DFT results

Cu2HgSiTe4 (space group I-4) by r2SCAN's bands fitted to HSE06's (with spin-orbit coupling) => Eg of the adopted band structure in HSE06 with spin-orbit interaction 0.82 eV
LiPdCrO4 (space group Imma), double counting: fixed, bands: r2scan, kelvin: 600, wavelength: 633 by r2SCAN+DMFT at 600 K with no U on the anions and a fixed double counting => DMFT-calculated reflectivity R at λ = 633 nm 24 %, α_DMFT(λ = 633 nm) 12.4 per μm, E(α = 5 μm⁻¹) in DMFT (insulator) 1.3 eV, fraction of incident solar energy absorbed by the 200 nm insulating layer in DMFT 72 %
Bi3Pd (space group Pnma, #62) by PBEsol => ω_log 5.4 meV, λL (clean limit) 68 nm, clean-limit coherence length 126 nm, superconducting gap anisotropy on the Fermi surface 37 %, λ × mean-squared phonon energy 49 meV²
AlB2MoO6 (space group R-3, #148), temperature: 300 by r2SCAN+U (remark: without scattering by spins) => phonon thermal conductivity κph in the direction where it is highest, from the Boltzmann equation with r2SCAN+U at 300 K 35.46 W/(m K), average lattice thermal conductivity of the isotopically pure crystal at 300 K (BTE, r2SCAN+U) 34.67 W/(m K), r2SCAN+U phonon thermal conductivity in the a direction at 300 K from Boltzmann transport theory 35.46 W/(m K), lattice thermal conductivity along the b axis at 300 K (BTE, r2SCAN+U) 35.46 W/(m K), phonon thermal conductivity in the c direction at 300 K from the BTE with r2SCAN+U force constants 27.10 W/(m K)
In3O6Sn (space group R-3, #148), (0001) facet by r²SCAN => surface energy per unit area 0.0 J m-2
Al2Mg2Ni2O9 (space group P-3c1, #165) by GW (G₀W₀@r2SCAN) => calculated electronic band gap 2.6 eV
As4Li5MgNiV (space group I222, #23) by r2SCAN+rVV10 => largest site-resolved magnetic moment 0.54 Bohr magnetons, Js 0.00 T
Ga24N26O4Zn7 (space group Imm2, #44) by r²SCAN => volume per atom 13 Å3/atom
Ca2HfN4Sn (space group C2/m, #12) by HSE06 with spin-orbit coupling where it matters, at 300 K => n-type DOS effective mass md* at the HSE06 level 1.00 m_0
behierite (BO4Ta), temperature: 300 by Boltzmann equation in r2SCAN => r2SCAN BTE lattice thermal conductivity at 300 K, averaged over x, y and z 46.20 W/(m K), smallest principal value of the lattice thermal conductivity tensor at 300 K calculated with the r²SCAN functional 43.2 W/(m K), κL anisotropy (max/min) at 300 K from the r²SCAN phonon BTE 1.21, average phonon linewidth-to-frequency ratio at 300 K from the Boltzmann transport equation with r2SCAN 0.65 %, off-diagonal share of the lattice thermal conductivity at 300 K from r2SCAN Boltzmann transport 0.98 %
CdI2-type I2Mg by Boltzmann equation in r2SCAN+rVV10 => off-diagonal share of the lattice thermal conductivity at 300 K from r2SCAN Boltzmann transport 3.00 %, ratio of the largest to the smallest principal lattice thermal conductivity at 300 K in r2SCAN with van der Waals interactions 5.3, worst-direction phonon thermal conductivity kph at 300 K (Boltzmann transport, r2SCAN) 0.71 W/(m K), r2SCAN+vdW average phonon linewidth-to-frequency ratio at 300 K 6.5 %, r2SCAN BTE lattice thermal conductivity at 300 K, averaged over x, y and z 2.75 W/(m K)
NaCa2Ga2N2H (space group I4/mmm), spin-orbit: if heavy by r²SCAN => ρel-ph (T = 300 K, lowest-resistivity direction) 11.61 μΩ-cm, ratio of the resistivity along the least conductive direction to that along the most conductive 442.32, electrical resistivity due to phonon scattering at 77 K in the Ziman approximation, using r2SCAN with any correction for spin-orbit interaction 2.82 μΩ-cm, relative increase in electron-phonon resistivity with temperature at 300 K in r²SCAN (spin-orbit correction included, if any) 0.376 % per K, r2SCAN Drude scattering time τ of electrons at 300 K, including any SOC correction 22.3 fs, bare plasma frequency from the r2SCAN functional, after any correction for spin-orbit effects 3.55 eV
Cs4Sn2Br3Cl9 (space group Cm) by Boltzmann equation in r2SCAN => off-diagonal share of the lattice thermal conductivity at 300 K from r2SCAN Boltzmann transport 33.74 %, κL anisotropy (max/min) at 300 K from the r²SCAN phonon BTE 2.15, worst-direction phonon thermal conductivity kph at 300 K (Boltzmann transport, r2SCAN) 0.20 W/(m K), average phonon linewidth-to-frequency ratio at 300 K from the Boltzmann transport equation with r2SCAN 7.14 %, lattice thermal conductivity (κxx + κyy + κzz)/3 at 300 K in r2SCAN 0.32 W/(m K)
CeHf3O8 (space group P-1, #2) by Boltzmann equation in r2SCAN => off-diagonal share of the lattice thermal conductivity at 300 K from r2SCAN Boltzmann transport 18.18 %, κL anisotropy (max/min) at 300 K from the r²SCAN phonon BTE 1.36, smallest principal value of the lattice thermal conductivity tensor at 300 K calculated with the r²SCAN functional 2.80 W/(m K), average phonon linewidth-to-frequency ratio at 300 K from the Boltzmann transport equation with r2SCAN 2.83 %, r2SCAN BTE lattice thermal conductivity at 300 K, averaged over x, y and z 3.28 W/(m K)
alpha-quartz GeO2 (space group P3121) by B3LYP => total (electronic + ionic) dielectric constant 6 [measured: GeO2 (P42/mnm): static permittivity = 14.5 (single crystal, in the basal plane, infrared reflectance)]
O4SnZr (space group Pca21, #29) by r²SCAN => mass density 6.22 g/cm³, decomposition energy ΔEd (compound minus competing phases) 33 meV/atom, cohesive energy of the solid 6.16 eV/atom
Al2MgSc (space group P4/mmm, #123) by r²SCAN => magnetic moment 0.0 μB/atom
Cu2HfO3 (space group P63cm, #185) by HSE06 => frequency of the highest optical mode at Γ calculated with the HSE06 hybrid functional, neglecting LO–TO splitting 787 cm⁻¹, HSE06 integrated intensity of the strongest infrared band 1298 km/mol per formula unit, total IR intensity per unit volume (HSE06) 44.16 km/mol per Å³, HSE06-calculated ratio of the strongest infrared line's strength to the summed strength of all lines 36 %
Pt3Rb4S5 (space group Fmmm, #69) by r²SCAN => formation energy per atom -1.0 eV/atom
KGa5Te8 (space group P2), (001) surface by r²SCAN (remark: may be polar) => surface energy per unit area 0.3 J m-2
Be13LiLuPt3 (space group Imm2, #44) by r²SCAN => volume per atom 10 Å3/atom
Sb2Te3 (space group R-3m, #166), carriers: electrons, per-atom: 0.1 by r²SCAN (remark: the doped crystal may be unstable) => r2SCAN superconducting Tc for n-type doping of 0.1 electrons/atom 11.3 K, r2SCAN superconducting transition temperature from anisotropic theory with 0.1 added electrons per atom 11.7 K, λ (r2SCAN, electron doping of 0.1 e/atom) 1.80, logarithmic average phonon frequency ω_log at a doping of 0.1 electrons per atom in r2SCAN 4.4 meV [measured: Sb2Te3 (monoclinic C2/m): superconducting temperature = 2 K (polycrystal, metastable phase quenched from high pressure and temperature)]
HfReSi (space group P-62m), gap: HSE06 by an index that was given by hand (remark: with an index that was given by hand) => reticle-induced offset in best focus between two pitches 5.5 nm, absorber thickness for OD = 3 at λ = 193 nm 50 nm, dense-line contrast of the mask 97.6 %, film n at 193 nm 2.45, film k at 193 nm 2.06
Se5Sn2Y4 (space group Immm, #71) by r²SCAN => magnetic moment 0.0 μB/atom
BiNiRh3Te3Y4 (space group R3m, #160), temperature: 600, bands: hse06, carriers: holes, doping: 19 by r2SCAN's bands fitted to HSE06's (with spin-orbit coupling) => Eg of the adopted band structure in HSE06 with spin-orbit interaction 0.67 eV
PdF2-type F2Mg by Boltzmann equation in r2SCAN => off-diagonal share of the lattice thermal conductivity at 300 K from r2SCAN Boltzmann transport 9.00 %, κL anisotropy (max/min) at 300 K from the r²SCAN phonon BTE 1.00, worst-direction phonon thermal conductivity kph at 300 K (Boltzmann transport, r2SCAN) 9.76 W/(m K), average phonon linewidth-to-frequency ratio at 300 K from the Boltzmann transport equation with r2SCAN 1.70 %, lattice thermal conductivity (κxx + κyy + κzz)/3 at 300 K in r2SCAN 9.8 W/(m K) [measured: F2Mg (P42/mnm): thermal conductivity = 14.65 W/(m K) (polycrystal, 329 K, hot-pressed)]
B2SiTi4V (space group I4/mcm, #140) by r²SCAN => largest site-resolved magnetic moment 1.00 Bohr magnetons, Js 0.00 T, magnitude of the spin polarization at the Fermi level 0.00 %, min(E_non-FM) − EFM -9 meV per magnetic atom
SnGe2Si (space group I-42d), (101) surface by r²SCAN => surface energy per unit area 1.1 J m-2
Mn2O6Pd (space group Pnma, #62) by r2SCAN+U => bulk modulus B 118 GPa
B6K3Nb2O18Ta (space group P-1, #2), (0001) facet by r²SCAN => surface energy per unit area 0.3 J m-2
PbSe2 (space group I4/mcm) by r2SCAN+rVV10 => magnetic moment 0.0 μB/atom
SSeW (space group P-6m2, #187), temperature: 300 by Boltzmann equation in r2SCAN+rVV10 => average lattice thermal conductivity at 300 K (r2SCAN+rVV10) 72.6 W/(m K), worst-direction phonon thermal conductivity kph at 300 K (Boltzmann transport, r2SCAN) 1.56 W/(m K), κL anisotropy (max/min) at 300 K from the r²SCAN phonon BTE 69.41, average phonon linewidth-to-frequency ratio at 300 K from the Boltzmann transport equation with r2SCAN 0.18 %, off-diagonal share of the lattice thermal conductivity at 300 K from r2SCAN Boltzmann transport 0.02 %